Calculated properties

TaVC (P3m1, #156) was studied in PET-OMat-S (machine-learned potential), where its elastic constant C44 equals 72.59 GPa, its Voigt-Reuss-Hill Poisson ratio ν_VRH equals 0.312, its polycrystalline P-wave velocity equals 5.663 km s⁻¹, its vt (polycrystal) equals 2.959 km s⁻¹ and its ΘD (elastic) equals 425.0 K. Within r2SCAN, Heusler ZrCu2Al (Fm-3m) is found to have an elastic constant C44 of 70.39 GPa, a Voigt-Reuss-Hill Poisson ratio ν_VRH of 0.329, a polycrystalline P-wave velocity of 5.586 km s⁻¹, a vt (polycrystal) of 2.819 km s⁻¹ and a ΘD (elastic) of 382.2 K. Within PET-OMAD-S (machine-learned potential), ordered Hg₀.₅Cd₀.₅S (R3m, #160) is found to have an elastic constant C44 of 13.65 GPa, a Voigt-Reuss-Hill Poisson ratio ν_VRH of 0.380, a polycrystalline P-wave velocity of 3.579 km s⁻¹, a vt (polycrystal) of 1.572 km s⁻¹ and a ΘD (elastic) of 180.7 K. Within PBEsol, rock-salt calcium oxide (Fm-3m, #225) (P = 4 GPa) is found to have an elastic constant C44 of 77.60 GPa, a Voigt-Reuss-Hill Poisson ratio ν_VRH of 0.233, a polycrystalline P-wave velocity of 8.364 km s⁻¹, a vt (polycrystal) of 4.933 km s⁻¹ and a ΘD (elastic) of 689.9 K. In experiments on CaO (Fm-3m) at ambient pressure, the Poisson's ratio is 0.21 (isotropic average of measured elastic constants). In experiments on CaO (lime, Fm-3m) at ambient pressure, the C44 is 80.03 GPa (single crystal, 298 K). In experiments on CaO (rock salt, Fm-3m) at ambient pressure, the longitudinal speed of sound is 8.211 km/s (298 K, Hill average of single-crystal constants, pulse ultrasonics), the transverse speed of sound is 4.932 km/s (298 K, Hill average of single-crystal constants, ultrasonic pulse) and the Debye temperature is 673 K (single crystal, 298 K, from elastic constants, Hill average from single-crystal constants). Within MACE-MPA-0 (machine-learned potential), ordered Ta₀.₅Nb₀.₅Ru (P4/mmm, #123) is found to have an elastic constant C44 of 42.52 GPa, a Voigt-Reuss-Hill Poisson ratio ν_VRH of 0.354, a polycrystalline P-wave velocity of 4.874 km s⁻¹, a vt (polycrystal) of 2.317 km s⁻¹ and a ΘD (elastic) of 306.6 K. Within PBEsol, NaCl-type silver chloride is found to have an elastic constant C44 of 4.64 GPa, a Voigt-Reuss-Hill Poisson ratio ν_VRH of 0.434, a polycrystalline P-wave velocity of 3.381 km s⁻¹, a vt (polycrystal) of 1.153 km s⁻¹ and a ΘD (elastic) of 143.2 K. Experimentally, AgCl (Fm-3m) has a C44 of 6.25 GPa (NaCl structure, single crystal, 298 K), a Poisson's ratio of 0.414 (isotropic average of measured elastic constants), a longitudinal speed of sound of 3.114 km/s (rock salt, 295 K, Hill average of single-crystal elastic constants, ultrasonic pulse), a transverse speed of sound of 1.194 km/s (rock salt, 295 K, Hill average of single-crystal elastic constants, ultrasonic pulse) and a Debye temperature of 161 K (single crystal, from elastic constants). Within PBEsol, calcite-type zinc carbonate is found to have an elastic constant C44 of 43.39 GPa, a highest phonon frequency at q = 0 for the cell used in the calculation of 1404 cm⁻¹, a Voigt-Reuss-Hill Poisson ratio ν_VRH of 0.315, a polycrystalline P-wave velocity of 6.782 km s⁻¹, a vt (polycrystal) of 3.522 km s⁻¹ and a ΘD (elastic) of 557.0 K. Within MACE-MPA-0 (machine-learned potential), scandium tantalate (ScTaO₄) (I-4m2, #119) is found to have an elastic constant C44 of 40.72 GPa, a Voigt-Reuss-Hill Poisson ratio ν_VRH of 0.349, a polycrystalline P-wave velocity of 6.346 km s⁻¹, a vt (polycrystal) of 3.058 km s⁻¹ and a ΘD (elastic) of 429.7 K. Ti₃Ru₂Al (P4/mmm, #123) was studied in PET-OMat-S (machine-learned potential), where its elastic constant C44 equals 82.20 GPa, its Voigt-Reuss-Hill Poisson ratio ν_VRH equals 0.313, its polycrystalline P-wave velocity equals 6.124 km s⁻¹, its vt (polycrystal) equals 3.194 km s⁻¹ and its ΘD (elastic) equals 430.7 K. CsCl-type ZrRu was studied in PBEsol, where its elastic constant C44 equals 68.27 GPa, its Voigt-Reuss-Hill Poisson ratio ν_VRH equals 0.313, its polycrystalline P-wave velocity equals 5.755 km s⁻¹, its vt (polycrystal) equals 3.002 km s⁻¹ and its ΘD (elastic) equals 389.8 K. Heusler AuAgZn₂ was studied in vdW-DF-cx, where its elastic constant C44 equals 91.21 GPa and its Voigt-Reuss-Hill Poisson ratio ν_VRH equals 0.377. Within PBEsol, L21 HfCu₂Al is found to have an elastic constant C44 of 75.65 GPa, a Voigt-Reuss-Hill Poisson ratio ν_VRH of 0.333, a polycrystalline P-wave velocity of 4.797 km s⁻¹, a vt (polycrystal) of 2.399 km s⁻¹ and a ΘD (elastic) of 329.2 K. Ru₂Pt (P-3m1, #164) was studied in PET-OMAD-S (machine-learned potential), where its elastic constant C44 equals 125.5 GPa, its Voigt-Reuss-Hill Poisson ratio ν_VRH equals 0.276, its polycrystalline P-wave velocity equals 5.642 km s⁻¹, its vt (polycrystal) equals 3.137 km s⁻¹ and its ΘD (elastic) equals 432.5 K. Within PET-OMAD-S (machine-learned potential), YZn5 (P6/mmm) is found to have an elastic constant C44 of 58.32 GPa, a Voigt-Reuss-Hill Poisson ratio ν_VRH of 0.261, a polycrystalline P-wave velocity of 4.675 km s⁻¹, a vt (polycrystal) of 2.658 km s⁻¹ and a ΘD (elastic) of 347.4 K. CsCl-type ruthenium aluminide was studied in PBEsol, where its elastic constant C44 equals 137.1 GPa, its Voigt-Reuss-Hill Poisson ratio ν_VRH equals 0.278, its polycrystalline P-wave velocity equals 6.822 km s⁻¹, its vt (polycrystal) equals 3.786 km s⁻¹ and its ΘD (elastic) equals 531.5 K. In experiments on it, the Poisson's ratio is 0.28 (polycrystal, experimental column of Table 8). Li₂AuIn (F-43m, #216) was studied in PBEsol, where its elastic constant C44 equals 44.44 GPa and its Voigt-Reuss-Hill Poisson ratio ν_VRH equals 0.341. Ti3Ni2 (P-3m1) was studied in SevenNet-l3i5 (machine-learned potential), where its elastic constant C44 equals 23.57 GPa, its Voigt-Reuss-Hill Poisson ratio ν_VRH equals 0.394, its polycrystalline P-wave velocity equals 4.971 km s⁻¹, its vt (polycrystal) equals 2.077 km s⁻¹ and its ΘD (elastic) equals 279.8 K. Within PET-OMAD-S (machine-learned potential), thallium bismuth sulfide (TlBiS₂) (R-3m, #166) (P = 4 GPa) is found to have an elastic constant C44 of 45.77 GPa, a Voigt-Reuss-Hill Poisson ratio ν_VRH of 0.319, a polycrystalline P-wave velocity of 3.443 km s⁻¹, a vt (polycrystal) of 1.775 km s⁻¹ and a ΘD (elastic) of 204.9 K. Within PET-OMAD-S (machine-learned potential), VWSi₄ (P4/mmm, #123) is found to have an elastic constant C44 of 171.0 GPa, a Voigt-Reuss-Hill Poisson ratio ν_VRH of 0.189, a polycrystalline P-wave velocity of 7.325 km s⁻¹, a vt (polycrystal) of 4.537 km s⁻¹ and a ΘD (elastic) of 634.3 K. Within PBEsol, Ti₂CuAl (I4/mmm, #139) is found to have an elastic constant C44 of 110.5 GPa, a ħω_p (directional average) of 5.070 eV, a Drude ħω_p (ab-plane component) of 5.471 eV, a c-axis Drude plasma frequency of 4.152 eV, a direction-averaged ρλ of 7.147 10⁻¹⁶ Ω m² and an in-plane ρ0 × λ (⊥ c) of 6.092 10⁻¹⁶ Ω m². Within SevenNet-l3i5 (machine-learned potential), WGeTa (I4mm, #107) is found to have an elastic constant C44 of 96.29 GPa, a Voigt-Reuss-Hill Poisson ratio ν_VRH of 0.379, a polycrystalline P-wave velocity of 4.662 km s⁻¹, a vt (polycrystal) of 2.060 km s⁻¹ and a ΘD (elastic) of 272.3 K. CaCu₂ (I4/mmm, #139) was studied in PET-MAD-S 1.6 (machine-learned potential), where its elastic constant C44 equals 26.32 GPa and its Voigt-Reuss-Hill Poisson ratio ν_VRH equals 0.301. Within PET-OMAD-S (machine-learned potential), L10 TiGa (P4/mmm) is found to have an elastic constant C44 of 99.82 GPa, a Voigt-Reuss-Hill Poisson ratio ν_VRH of 0.272, a polycrystalline P-wave velocity of 5.505 km s⁻¹, a vt (polycrystal) of 3.080 km s⁻¹ and a ΘD (elastic) of 412.9 K. Within r2SCAN, TaWMo2 (Fm-3m) is found to have an elastic constant C44 of 99.59 GPa, a ħω_p (directional average) of 7.423 eV, a direction-averaged ρλ of 7.871 10⁻¹⁶ Ω m², a Voigt-Reuss-Hill Poisson ratio ν_VRH of 0.306, a polycrystalline P-wave velocity of 5.481 km s⁻¹ and a vt (polycrystal) of 2.896 km s⁻¹. Within PBEsol, RuPtAgGa (F-43m, #216) is found to have an elastic constant C44 of 76.52 GPa, a ħω_p (directional average) of 4.925 eV, a direction-averaged ρλ of 7.954 10⁻¹⁶ Ω m², a Voigt-Reuss-Hill Poisson ratio ν_VRH of 0.394, a polycrystalline P-wave velocity of 4.493 km s⁻¹ and a vt (polycrystal) of 1.877 km s⁻¹. Within LDA, B1 yttrium monosulfide is found to have an elastic constant C44 of 26.49 GPa, a Voigt-Reuss-Hill Poisson ratio ν_VRH of 0.295, a polycrystalline P-wave velocity of 5.996 km s⁻¹, a vt (polycrystal) of 3.232 km s⁻¹ and a ΘD (elastic) of 396.7 K. Measurements on YS (Fm-3m) find a C44 of 30 GPa, a Poisson's ratio of 0.284 (NaCl type, polycrystal), a longitudinal speed of sound of 5794 m/s (NaCl type, polycrystal), a transverse speed of sound of 3181 m/s, or 3.181 km/s (NaCl type, polycrystal) and a Debye temperature of 370 K (from elastic constants, calculated from measured sound velocities, sound velocity). Within PBEsol, GaBSb₂ (P-4m2, #115) is found to have an elastic constant C44 of 53.73 GPa, a Voigt-Reuss-Hill Poisson ratio ν_VRH of 0.251, a theoretical Vickers hardness (Hv, empirical model) of 6.487 GPa, a polycrystalline P-wave velocity of 4.685 km s⁻¹, a vt (polycrystal) of 2.701 km s⁻¹ and a ΘD (elastic) of 314.7 K. defect chalcopyrite zinc thiogallate was studied in PET-OMAD-S (machine-learned potential), where its elastic constant C44 equals 42.79 GPa, its Voigt-Reuss-Hill Poisson ratio ν_VRH equals 0.230, its polycrystalline P-wave velocity equals 4.751 km s⁻¹, its vt (polycrystal) equals 2.814 km s⁻¹ and its ΘD (elastic) equals 339.6 K. ordered GaP₀.₇₅As₀.₂₅ (P-4m2, #115) was studied in PET-OMAD-S (machine-learned potential), where its elastic constant C44 equals 56.56 GPa, its Voigt-Reuss-Hill Poisson ratio ν_VRH equals 0.256, its theoretical Vickers hardness (Hv, empirical model) equals 6.538 GPa, its polycrystalline P-wave velocity equals 5.433 km s⁻¹, its vt (polycrystal) equals 3.111 km s⁻¹ and its ΘD (elastic) equals 374.6 K. Within PBEsol, ScPd₂Sn (Fm-3m, #225) (same cell size and shape as YPd₂Sn) is found to have an elastic constant C44 of 41.77 GPa, a Voigt-Reuss-Hill Poisson ratio ν_VRH of 0.375, a polycrystalline P-wave velocity of 3.800 km s⁻¹, a vt (polycrystal) of 1.701 km s⁻¹ and a ΘD (elastic) of 215.1 K. In the lab, unstrained ScPd2Sn (cubic L21 Heusler, Fm-3m) shows a Debye temperature of 277 K (ceramic, calorimetric, relaxation calorimetry). AlB2-type zirconium diboride (P = 7.5 GPa) was studied in PET-OMAD-S (machine-learned potential), where its elastic constant C44 equals 246.9 GPa, its Voigt-Reuss-Hill Poisson ratio ν_VRH equals 0.154, its polycrystalline P-wave velocity equals 9.125 km s⁻¹, its vt (polycrystal) equals 5.833 km s⁻¹ and its ΘD (elastic) equals 893.2 K. As measured, ZrB2 (P6/mmm) at ambient pressure has a C44 of 247.5 GPa (single crystal, 300 K), a Poisson's ratio of 0.11 (polycrystal) and a Debye temperature of 910 K. TaGa3 (I4/mmm) was studied in PET-OMAD-S (machine-learned potential), where its elastic constant C44 equals 58.14 GPa, its Voigt-Reuss-Hill Poisson ratio ν_VRH equals 0.312, its polycrystalline P-wave velocity equals 4.454 km s⁻¹, its vt (polycrystal) equals 2.330 km s⁻¹ and its ΘD (elastic) equals 311.9 K.